Task: estimate the PET-MAD-S 1.6 (machine-learned potential) result for Zr2InC MAX phase (P63/mmc) (+1% biaxial strain in the (0001) plane).
Answer: elastic strain energy 2.937 meV/atom and average in-plane stress (σxx + σyy)/2 (tensile > 0) 2.550 GPa

Q: What does GGA-PBEsol give for ordered InP0.5As0.5 (P-4m2) (uniaxially strained by +3% along [001])?
A: The elastic strain energy is 3.850 meV/atom and the axial stress under uniaxial loading (tensile positive) is 1.600 GPa.

Q: What does SevenNet-l3i5 (machine-learned potential) give for NaSbO2 (R-3m)?
A: The atomic volume is 14.5 A^3/atom.

Q: What does GFN1-xTB (tight binding) give for FeSi-type CoSi?
A: The atomic volume is 11.5 A^3/atom.

Q: What does GGA-PBE give for AgLiCl2 (Pmn21)?
A: The minimum optical phonon frequency ω_min at the Γ point (imaginary modes negative) is 24.19 cm-1, the average ε∞ is 3.068 and the static refractive index n(0) averaged over directions is 1.752.

Task: estimate the rev-vdW-DF2 result for MnSiF6 (P4/mmm) (lattice fixed to that of MgSiF6).
Answer: electronic density of states near the Fermi level (within about 0.2 eV) 0.100 states/eV per atom, spin polarization near EF 29.64 % and maximum local spin moment 4.213 μB

Q: What does GGA-PBEsol give for FeSb2 (Pnnm) (initial symmetry Pnnm)?
A: The calculated energy gap is 0.00 eV.
When it is measured, the band gap is 0.03 eV (marcasite, single crystal, electrical resistivity).

Task: estimate the MACE-MPA-0 (machine-learned potential) result for B6N5P (Cm) ((010)-plane biaxial strain: +1%).
Answer: atomic volume 7.0 A^3/atom

Task: estimate the GGA-PBEsol result for MoTiN2 (P-6).
Answer: atomic volume 10.2 A^3/atom

Q: What does GGA-PBE give for Ga2ScAu (Fm-3m) (remark: without LO-TO splitting)?
A: The highest-frequency Γ mode without LO–TO splitting is 197 cm-1.

Task: estimate the GGA-PBE result for ordered Mg0.75Zn0.25O (P4/mmm) (uniaxially strained by -1.2% along [001]).
Answer: calculated energy gap 2.54 eV

Q: What does HSE06@PBE give for MgI2 (R-3m) (-2.4% biaxial strain parallel to (0001), zero out-of-plane strain)?
A: The calculated lowest direct bandgap is 4.582 eV.

Q: What does r²SCAN give for Ni3RuSi8 (P4/mmm)?
A: The ρ_calc is 5.182 g/cm3, the average nearest-neighbor distance ⟨dNN⟩ is 2.336 Å, the length of lattice vector a is 3.841 Å, the cell length c is 10.90 Å and the avg. NN distance at the Ru site (8 neighbors) is 2.413 Å.

Task: estimate the GGA-PBEsol result for BiAuTe2 (R3m).
Answer: atomic volume 28.0 A^3/atom

Q: What does GGA-PBEsol give for Mn3CoGe4 (R3) (at 4 GPa)?
A: The total magnetic moment per atom is 0.75 μB per atom.

Task: estimate the PET-OMat-S (machine-learned potential) result for RhCo3 (P-6m2).
Answer: atomic volume 11.8 A^3/atom